Computed values

When GeSi11C2 (R3m) (-1.6% uniaxial strain along [0001]) is calculated with DFT-PBEsol (remark: without LO-TO splitting), the highest zone-center phonon frequency is 736 cm-1.
We ran DFT (r2SCAN) on orthorhombic AlBNP (Pmc2_1) (under biaxial strain of +3% in the (100) plane) and found that its energy relative to the unstrained cell is 23.50 meV/atom and its mean in-plane stress, positive in tension is 10.54 GPa.
We ran DFT-PBEsol on Zn2Sn2PAs3 (C2) and found that its bulk modulus is 64 GPa.
When orthorhombic CaGa2Se2Te2 (Cccm) is calculated with PBE0, the calculated smallest direct gap is 2.622 eV.
When cubic Ir2CuAl (Fm-3m) is calculated with LAK, the calculated band gap is 0.00 eV.
We ran DFT-PBEsol on tetragonal YScTa (I4mm) and found that its volume is 23.2 Å³/atom.
When Zn3CdSe4 (Amm2) is calculated with PBEsol+D3, the volume is 24.9 Å³/atom.
We ran HISS on rhombohedral ordered In0.5Ga0.5S0.75Se0.25 (R3m) and found that its calculated smallest direct gap is 2.080 eV.
We ran DFT (r2SCAN) on monoclinic ordered Sr2SnSi0.5Ge1.5 (Cm) and found that its formation energy is -0.60 eV/atom.
When tetragonal ordered Ta1.5Nb0.5Mo (P4/mmm) is calculated with DFT-PBEsol, the phonon-limited resistivity at 300 K is 11.4 μΩ cm.
When tetragonal SrTa2O6 (strontium metatantalate) (P4/mmm) is calculated with MACE-MPA-0 (machine-learned potential), the volume is 14.1 Å³/atom. Measurements on SrTa2O6 (Pnma) find a volume of 13.12 Å³/atom (diffraction).
When tetragonal Ta2Si (ditantalum silicide) (I4/mcm) is calculated with hybrid DFT (HSE06), the lowest optical phonon at the zone centre (negative if imaginary) is 103.7 cm⁻¹.
We ran PET-OMAD-S (machine-learned potential) on orthorhombic HfSnS4 (Pnc2) and found that its shear modulus (Hill average) is 29.20 GPa, its Young's modulus (Hill average) is 78.34 GPa, its highest zone-centre vibration of the computed cell is 374.1 cm⁻¹, its energy of mixing from SnS2 and HfS2 in the Pbcn structure is 12.38 meV/atom, its Poisson's ratio (Hill average) is 0.342 and its longitudinal speed of sound in a polycrystal is 4.729 km/s.
We ran MACE-MPA-0 (machine-learned potential) on rhombohedral ordered Cs1.5Li1.5As (R-3m) (remark: without LO-TO splitting) and found that its highest zone-center phonon frequency is 466 cm-1.
We ran hybrid DFT (HSE06) on tetragonal ordered In0.8Al0.2N (I-4m2) and found that its calculated band gap is 1.07 eV.
We ran DFT (r2SCAN) on orthorhombic CsBrF2 (Pnnm) (P = 8 GPa) and found that its calculated smallest direct gap is 3.812 eV.
When rhombohedral Pb2SeBr2 (R-3m) is calculated with SCAN+rVV10, the hole mass (harmonic mean over directions) is 0.524 m_e.
We ran r²SCAN+SOC on AuCd-type NbPt and found that its density of states within about 0.2 eV of the Fermi level is 0.822 states/eV per atom and its mean Fermi velocity is 4.060 10⁵ m/s.
We ran DD-RSH-CAM on hexagonal BaS (barium sulphide) (P6_3/mmc) and found that its calculated band gap is 3.47 eV. In experiments on BaS (Fm-3m), the band gap is 3.81 eV (an indirect gap, at an unstated temperature).
When rhombohedral BaCaIrGa (R3m) is calculated with DFT (r2SCAN), the resistivity times mean free path, ρλ (along c) is 38.75 10⁻¹⁶ Ω m².
We ran DFT (LDA) on trigonal CsPbTlCl6 (P312) (under biaxial strain of +1% in the (11-20) plane) (remark: doubtful: it relaxed to a cell whose proportions differ from the given one's by over 8%) and found that its energy relative to the unstrained cell is 0.071 meV/atom and its mean in-plane stress, positive in tension is 0.040 GPa.
When tetragonal CsBeAs (P4/nmm) is calculated with r²SCAN+rVV10, the mean electron effective mass is 0.45 m_e.
We ran DFT-PBEsol on cubic NaLiAgBi (F-43m) and found that its formation energy is -0.31 eV/atom.
We ran GAM on Nb2AuC (R-3m) and found that its lowest optical phonon at the zone centre (negative if imaginary) is 75.85 cm⁻¹.
When Pt2CuAl (P4/mmm) is calculated with MS-PBEl, the density of states within about 0.2 eV of the Fermi level is 0.186 states/eV per atom and the mean Fermi velocity is 5.740 10⁵ m/s.
When cubic IrRhCuGa (F-43m) is calculated with DFT-PBEsol, the elastic constant C44 is 134.6 GPa, the Poisson's ratio (Hill average) is 0.332, the longitudinal speed of sound in a polycrystal is 5.147 km/s, the transverse speed of sound in a polycrystal is 2.580 km/s and the elastic Debye temperature is 365.9 K.
When monoclinic HgCd2Se3 (Cc) is calculated with DFT (LDA) (remark: doubtful: it includes the strain energy of another functional's geometry), the formation energy is -0.41 eV/atom.
When NbPd2Cu (P4/mmm) is calculated with DFT (r2SCAN), the density of states within about 0.2 eV of the Fermi level is 1.096 states/eV per atom, the mean Fermi velocity is 2.122 10⁵ m/s, the spin polarisation near the Fermi level is 56.75 % and the largest spin moment on one atom is 1.126 μB.
When monoclinic Sn2O3 (tin sesquioxide) (P2_1/c) (under biaxial strain of -1.5% in the (001) plane) is calculated with DFT-PBEsol, the static dielectric constant is 20.8.
When rhombohedral TaNbW2C3 (R3m) is calculated with PBEsol+DMFT, the largest lasting moment of a d shell in the paramagnet is 0.026 μB, the largest instantaneous moment of a d shell is 1.687 μB and the mass enhancement of the quasiparticles is 1.015.
When tetragonal AuGaSnS4 (I-4) is calculated with PET-OMAD-S (machine-learned potential), the bulk modulus is 36 GPa.
We ran PET-OMAD-S (machine-learned potential) on hexagonal titanium diboride and found that its shear modulus (Hill average) is 248.4 GPa, its Young's modulus (Hill average) is 555.1 GPa, its elastic constant C11 is 635.3 GPa, its elastic constant C12 is 61.73 GPa, its elastic constant C13 is 90.30 GPa and its elastic constant C33 is 443.8 GPa. As measured, it has a shear modulus of 264.3 GPa, a Young's modulus of 560 GPa (ceramic, >95% dense), a C11 of 690 GPa (single crystal), a C12 of 48 GPa (single crystal, dynamic resonance), a C13 of 99 GPa (hexagonal) and a C33 of 462 GPa (hexagonal).